Mg2CdC3N6 (C2/m) | mBJ | directionally averaged hole effective mass (harmonic mean) 1.233 m_0
orthorhombic ordered Cd0.75Zn0.25Te (No. 38), +1.5% strain applied along the [100] axis | PET-OMat-S+D3(BJ) (machine-learned potential) | mean atomic volume 33.1 Å³ per atom
rhombohedral SbScO3 (No. 160) | HSE | frequency of the highest optical mode at Γ in the computed cell 741.2 cm^-1
monoclinic ZrSn2Se6 (zirconium tin selenide) (No. 12) | optB86b-vdW | near-Fermi-level density of states (DOS, window half-width ≈ 0.2 eV) 0.206 states/eV per atom
HgPO2I (P21/m) | r2SCAN+D3(BJ) | formation energy from the elements -0.97 eV atom⁻¹
HfZr2TiO8 (Pm) | GGA-PBEsol | minimum first-shell coordination distance d_min of Hf 1.948 angstrom | maximum first-shell bond length around hafnium 2.100 angstrom
monoclinic LiC2O2 (No. 12) | HSE | minimum optical phonon frequency ω_min at the Γ point (imaginary modes negative) 89.00 cm^-1
trigonal MgCd2Zn3O6 (magnesium cadmium zinc oxide) (No. 156) | MACE-MPA-0 (machine-learned potential) | formation energy from the elements -1.59 eV atom⁻¹
monoclinic YScC (yttrium scandium carbide) (No. 10), +0.8% strain applied along the [010] axis | r²SCAN | minimum optical phonon frequency ω_min at the Γ point (imaginary modes negative) 122.6 cm^-1
rhombohedral Er2SbSe (No. 166) | r²SCAN | formation energy from the elements -1.65 eV atom⁻¹
monoclinic Ba2GeSe4 (No. 11) | GGA-PBEsol | mean atomic volume 29.9 Å³ per atom; vs experiment: volume 30.72 Å³/atom (diffraction)
trigonal intermetallic Pd2AuAgSn (No. 156) | GGA-PBEsol | ρ0λ within the basal plane 9.883 10⁻¹⁶ Ω m² | ρλ product along [001] 12.12 10⁻¹⁶ Ω m² | polycrystalline Poisson's ratio ν (Hill average) 0.409 | vL (polycrystal) 3.738 km s⁻¹ | polycrystalline shear wave velocity 1.466 km s⁻¹ | Debye temperature derived from elastic moduli 187.3 K
rhombohedral Al4In3P4As3 (No. 160), at a pressure of 3 GPa | GGA-PBEsol (remark: without LO-TO splitting) | maximum zone-center phonon frequency (no LO-TO splitting) 462 cm^-1
MgZrO3 (R32) | r²SCAN | minimum optical phonon frequency ω_min at the Γ point (imaginary modes negative) 198.3 cm^-1 | directionally averaged lattice thermal conductivity κL at 300 K 9.715 W/(m K) | lattice thermal conductivity κ⊥ (normal to c) at 300 K 8.858 W/(m K) | c-axis phonon thermal conductivity κph at T = 300 K 11.43 W/(m K) | κl,avg (300 K, no isotope scattering) 9.820 W/(m K)
isoferroplatinum (Pt3Fe), +3% strain applied along the [110] axis | r²SCAN (remark: not the ground state; without LO-TO splitting) | maximum zone-center phonon frequency (no LO-TO splitting) 188 cm^-1
triclinic ordered Ta0.5Nb0.5Mo4 (No. 2) | r²SCAN | average distance from Nb to its 8 nearest neighbors 2.771 angstrom